DFT results

MoRuIrO6 (molybdenum ruthenium iridium oxide) (P-3m1, trigonal), P-3m1 chemical order, 0% hetero-pairs
functional: r2SCAN meta-GGA
average DOS within approximately ±0.4 eV of the Fermi level: 0.262 states/eV per atom
spin polarisation in the vicinity of the Fermi level: -6.61 %
max. atomic spin moment m_s: 1.781 Bohr magnetons
ΔE vs. P3m1 order: -1.806 meV atom⁻¹

Ti-Ni-Cu-Al compound TiNiCu4Al2 (Pmmm, orthorhombic), biaxially strained by +2% in the (010) plane, cell otherwise fixed
functional: r2SCAN meta-GGA
average nearest-neighbour interatomic distance: 2.600 Å
shortest Cu nearest-neighbour distance: 2.579 Å
maximum distance from Cu to its first-shell neighbors: 2.839 Å

TaNb3As2N2 (Cm, monoclinic)
functional: r2SCAN meta-GGA
formation energy per atom: -0.8 eV per atom

fcc elemental chromium
functional: PBEsol+DMFT
maximum dynamically screened moment of a d shell in the paramagnetic state: 0.420 Bohr magnetons
largest unscreened (instantaneous) d-shell local moment: 2.045 Bohr magnetons
mass enhancement m*/m: 1.413

Cs3Rb2CuSbP (R3m)
functional: LC-ωPBE
theoretical band gap E_g: 6.0 eV

CuInO2 (copper indium oxide) (C2, monoclinic)
functional: DFT (PBEsol)
average DOS within approximately ±0.2 eV of the Fermi level: 0.393 states/eV per atom

Cr-Pt-Au compound CrPt6Au (P4/mmm, tetragonal), FM spin arrangement
functional: mBEEF
net magnetization: 0.3 μB/atom

Rb2CuNiCl6 (rubidium copper nickel chloride) (P-3m1, trigonal), (0001)-plane biaxial strain: -1%
functional: MGGAC
remark: doubtful: the average over energy may be far from the value at the Fermi level itself, and can even change the other way
average DOS within approximately ±0.2 eV of the Fermi level: 0.479 states/eV per atom

AlSeF (C2/m, monoclinic)
functional: r2SCAN meta-GGA
remark: doubtful: it includes the strain energy of another functional's geometry
formation energy per atom: -2.1 eV per atom

C10H4F3NO2S (P21/c, monoclinic), at p = 4 GPa
functional: HSE06+D3(BJ)
remark: doubtful
hole effective mass (harmonic mean over directions): 3.963 m₀

CaCu2O3 (calcium copper oxide) (Pmmn, orthorhombic)
functional: PBEsol+D3
average DOS within approximately ±0.4 eV of the Fermi level: 0.288 states/eV per atom

YSc4GaN6 (yttrium scandium gallium nitride) (P3m1, trigonal), in the YSc4InN6 lattice
functional: TPSSh
theoretical min. direct gap: 1.902 eV

ilmenite zinc tin trioxide, -1% uniaxial strain parallel to [0001]
functional: DFT (PBEsol)
volume per atom: 11 Å3/atom

Zr2Nb3CrN6 (zirconium niobium chromium nitride) (P3m1, trigonal), collinear AFM, moments changing sign from one (10-10) plane to the next
functional: DFT (PBEsol)
ρ: 7.821 g/cm^3
average nearest-neighbour interatomic distance: 2.167 Å

V6WNb (P4/mmm)
functional: DFT (PBEsol)
average DOS within approximately ±0.2 eV of the Fermi level: 1.605 states/eV per atom

Rb2SnBr2I2 (I4/mmm)
functional: HSEsol
conduction-band effective mass: 0.19 m₀

SnSi4Ge5 (Imm2, orthorhombic)
functional: r2SCAN meta-GGA
hole effective mass (harmonic mean over directions): 0.129 m₀

MnBiO (manganese bismuth oxide) (R-3m, rhombohedral)
functional: GAM
average DOS within approximately ±0.2 eV of the Fermi level: 0.614 states/eV per atom
max. atomic spin moment m_s: 4.210 Bohr magnetons

InGaS3 (Cmc21), -2.4% biaxial strain in the (010) plane
functional: HSE06+D3(BJ)
theoretical band gap E_g: 3.1 eV
experimental value: unstrained InGaS3 (P61): band gap 2.73 eV (imaging spectroscopic ellipsometry)

Ba2SOCl2 (C2, monoclinic)
functional: HSE06+D3
volume per atom: 28 Å3/atom

Zr2Si3C5 (I-4m2, tetragonal)
functional: MACE-MPA-0 (machine-learned potential)
compression modulus: 176 GPa

Mn-Co-Al compound MnCo2Al4 (R-3m, rhombohedral)
functional: r2SCAN meta-GGA
formation energy per atom: -0.4 eV per atom

Nb-W-Mn compound NbWMn2 (P4/mmm, tetragonal), P4/mmm chemical order, 67% hetero-pairs
functional: HSE06 hybrid DFT
remark: doubtful: it includes the strain energy of another functional's geometry
ΔE vs. Fm-3m order: 1.390 meV atom⁻¹

Mn-Pd-Al compound MnPd2Al4 (R-3m, rhombohedral)
functional: SevenNet-0 (machine-learned potential)
Voigt–Reuss–Hill shear modulus: 37.64 GPa
polycrystalline Young's modulus (Hill): 102.0 GPa
C11: 175.9 GPa
C12: 91.31 GPa
C13: 81.31 GPa
C33: 189.9 GPa

GaAlBi2 (Pmm2)
functional: r2SCAN meta-GGA
ρ: 6.646 g/cm^3
average nearest-neighbour interatomic distance: 2.753 Å
lattice parameter along the a axis: 4.508 Å
b: 4.509 Å
unit cell dimension c: 18.98 Å
⟨d⟩ from the Bi site to its 4 NNs: 2.754 Å

Mo-W-Co-Ni compound MoWCo4Ni2 (Cmmm, orthorhombic), (010)-plane biaxial strain: +1.2%
functional: r2SCAN meta-GGA
theoretical band gap E_g: 0.0 eV

SrZnO2 (R-3m), +2% biaxial strain in the (10-10) plane
functional: HSE06 hybrid DFT
theoretical min. direct gap: 4.279 eV
hole effective mass (harmonic mean over directions): 1.378 m₀
E(ε) − E(0): 6.421 meV atom⁻¹
average in-plane normal stress (+ tensile, − compressive): 2.788 GPa
experimental value: SrZnO2 (Pnma): band gap 3.95 eV (nanostructure, optical absorption edge)

Mn4NiC2As (P-6m2, hexagonal), biaxially strained by +1.6% in the (11-20) plane, cell otherwise fixed
functional: mBEEF
net magnetization: 1.3 μB/atom

Ti3NiS6 (titanium nickel sulfide) (R-3, rhombohedral)
functional: PBEsol+DMFT
maximum dynamically screened moment of a d shell in the paramagnetic state: 0.252 Bohr magnetons
largest unscreened (instantaneous) d-shell local moment: 1.508 Bohr magnetons
mass enhancement m*/m: 1.348

Hf2Ir2CoNiAl2 (P-4m2, tetragonal)
functional: r2SCAN meta-GGA
net magnetization: 0.1 μB/atom

Pd7Al3 (C2/m)
functional: SevenNet-l3i5 (machine-learned potential)
remark: without LO-TO splitting
highest optical phonon frequency at Γ: 305 1/cm

Ac2SeH4 (R-3m, rhombohedral), in the Ac2SH4 lattice
functional: SevenNet-0 (machine-learned potential)
Voigt–Reuss–Hill shear modulus: 17.70 GPa
polycrystalline Young's modulus (Hill): 49.33 GPa
C11: 124.2 GPa
C12: 62.44 GPa
C13: 48.25 GPa
C33: 129.1 GPa